First-principles data

At the DFT-PBEsol level, SrPt3Ga2 (space group P6/mmm) shows an atomic volume of 18 Å³ per atom.
According to HSE06+D3(BJ), Hg4Te3Se (space group Pm) has an atomic volume of 30 Å³ per atom.
According to hybrid DFT (HSE06), Na5Al2 (space group R-3m) has an atomic volume of 27 Å³ per atom.
According to DFT (LDA), NaCuS (space group P-6m2) has an atomic volume of 17 Å³ per atom.
At the r2SCAN+rVV10 level, BaCaZnIn (space group F-43m) shows an atomic volume of 31 Å³ per atom.
At the DFT (LDA) level, TiCo2Si (space group Fm-3m) shows an atomic volume of 11 Å³ per atom.
Measurements on unstrained Mg2GeO4 (Fd-3m) find a volume of 10.01 Å³/atom (diffraction). According to DFT-PBEsol, Mg2GeO4 (magnesium orthogermanate) (space group Fd-3m) (-1.5% uniaxial strain along [001]) has an atomic volume of 10 Å³ per atom.
Experiment gives unstrained Fe3Pt (Pm-3m) a volume of 14.49 Å³/atom (diffraction). According to MACE-MPA-0 (machine-learned potential), L12 Fe3Pt (space group Pm-3m) (-1.5% biaxial strain in the (111) plane) has an atomic volume of 13 Å³ per atom.
According to vdW-DF3-opt2, MgYNO (space group Pmc21) has an atomic volume of 14 Å³ per atom.
According to DFT (r2SCAN), YGaF6 (space group Fm-3m) (-2% biaxial strain in the (001) plane) has an atomic volume of 16 Å³ per atom.
At the DFT (LDA) level, GaAl2As3 (space group I-4m2) (+1.2% biaxial strain in the (110) plane) shows an atomic volume of 23 Å³ per atom.
According to PET-OMAD-S+D3(BJ) (machine-learned potential), ZrSe5 (space group Cmcm) (-1.6% uniaxial strain along [001]) has an atomic volume of 23 Å³ per atom.
According to SevenNet-0 (machine-learned potential), Ba2Ag6SnPb (space group Amm2) has an atomic volume of 27 Å³ per atom.
In experiments on LaAlO3 (Pm-3m), the volume is 11.08 Å³/atom (diffraction). According to vdW-DF3-opt1, LaAlO3 (space group Imma) has an atomic volume of 11 Å³ per atom.
When MgS (Fm-3m) is measured, the volume is 17.61 Å³/atom (diffraction). According to DFT (LDA), MgS (magnesium sulfide) (space group Pmmn) has an atomic volume of 24 Å³ per atom.
According to AM05, Sc2NiZn (space group P4/mmm) has an atomic volume of 17 Å³ per atom.
At the hybrid DFT (HSE06) level, CdMg3S4 (space group Pmm2) shows an atomic volume of 23 Å³ per atom.
When Ba2H3Br (P-3m1) is measured, the volume is 21.56 Å³/atom (diffraction). According to DFT (r2SCAN), Ba2H3Br (space group P-3m1) has an atomic volume of 22 Å³ per atom.
At the optB88-vdW level, Ta3VC2Si2 (space group Pm) shows an atomic volume of 13 Å³ per atom.
At the SCAN+rVV10 level, HfZrTa2V4Ge4 (space group I4mm) shows an atomic volume of 16 Å³ per atom.
Experiment gives ZnPt (P4/mmm) a volume of 14.40 Å³/atom (diffraction). At the DFT (r2SCAN) level, L10 ZnPt shows an atomic volume of 14 Å³ per atom.
According to PET-OMAD-S (machine-learned potential), Hg3PbSe4 (space group P-43m) has an atomic volume of 31 Å³ per atom.
At the hybrid DFT (HSE06) level, InGa3As2Sb2 (space group Pm) shows an atomic volume of 27 Å³ per atom.
According to MACE-MPA-0 (machine-learned potential), LiSrZnF6 (space group P312) (+1.5% biaxial strain in the (0001) plane) has an atomic volume of 14 Å³ per atom.
At the r2SCAN+D3(BJ)-ATM level, MgTiPt2 (space group P4/mmm) shows an atomic volume of 15 Å³ per atom.
According to PET-OMat-S (machine-learned potential), MgPb2SnS4 (space group P2/m) (+1.2% uniaxial strain along [100]) has an atomic volume of 24 Å³ per atom.
According to hybrid DFT (HSE06), YBiO2Se (space group Cmcm) has an atomic volume of 18 Å³ per atom.
At the hybrid DFT (HSE06) level, RuNi2Cu (space group P-6m2) shows an atomic volume of 12 Å³ per atom.
According to DFT-PBEsol, ZnTlAlSe3Te (space group P1) (-1% biaxial strain in the (001) plane) has an atomic volume of 27 Å³ per atom.
At the PET-MAD-S 1.6 (machine-learned potential) level, AuCu2SiS4 (space group I-42m) shows an atomic volume of 18 Å³ per atom.
According to DFT (r2SCAN), CsAcSSe (space group R3m) has an atomic volume of 37 Å³ per atom.
At the AM05+SOC level, Ba2SrSc (space group F-43m) shows an atomic volume of 45 Å³ per atom.